Computed values

Task: estimate the HSE06+D3(BJ) result for LaBr2 (R3m, rhombohedral) (+2.4% biaxial strain parallel to (0001)).
Answer: volume 32.7 Å^3/atom
In the lab, unstrained LaBr2 (P63/mmc) shows a volume of 33.71 Å³/atom (diffraction).

Task: estimate the HSEsol result for InAl6Sb3As4 (C2/m, monoclinic) (pressure: 2 GPa).
Answer: calculated band gap Eg 0.00 eV

Q: What does MACE-MPA-0 (machine-learned potential) give for GaAl2N3 (P-3m1, trigonal) ([11-20] axis strained uniaxially by +1%)?
A: The volume is 8.9 Å^3/atom.

Task: estimate the MACE-MPA-0 (machine-learned potential) result for PdAg7 (Fm-3m, cubic).
Answer: enthalpy of formation -0.03 eV per atom

Task: estimate the GGA-PBEsol result for CoIrNi2Cu8 (I4/mmm, tetragonal) (remark: doubtful).
Answer: near-EF spin polarization -21.88 %

Q: What does GGA-PBEsol give for Zr6CuSi2 (P-62m, hexagonal)?
A: The lowest zone-center optical phonon frequency (negative if imaginary) is 116.2 1/cm, the 300 K lattice-scattering resistivity in the basal plane is 122.3 uOhm cm, the c-axis resistivity due to electron-phonon scattering at 300 K is 48.63 uOhm cm, the e-ph coupling constant is 0.550 and the 300 K electron mean free path is 2.191 nm.

Task: estimate the rev-vdW-DF2 result for Ta2NbC2Si (I4mm) (remark: doubtful: it includes the strain energy of another functional's geometry).
Answer: enthalpy of formation -0.36 eV per atom

Task: estimate the HISS result for V5Al (Cmmm, orthorhombic) (pressure: 20 GPa).
Answer: DOS within ~0.2 eV of EF 0.501 states/eV per atom

Q: What does HISS give for TiMnCoSn (F-43m, cubic)?
A: The lowest zone-center optical phonon frequency (negative if imaginary) is 242.4 1/cm.

Q: What does r²SCAN give for CsNaPdO2 (C2/m)?
A: The enthalpy of formation is -1.11 eV per atom.

Q: What does DSH give for Pb2BO3Br (P321, trigonal)?
A: The calculated band gap Eg is 5.28 eV.
In the lab, Pb2BO3Br (P321) shows a band gap of 3.33 eV (UV absorption edge).

Task: estimate the PET-OMat-S (machine-learned potential) result for Ti2Sn (P63/mmc, hexagonal) (-3% biaxial strain parallel to (0001)).
Answer: volume 17.5 Å^3/atom
As measured, unstrained Ti2Sn (P63/mmc) has a volume of 17.81 Å³/atom (diffraction).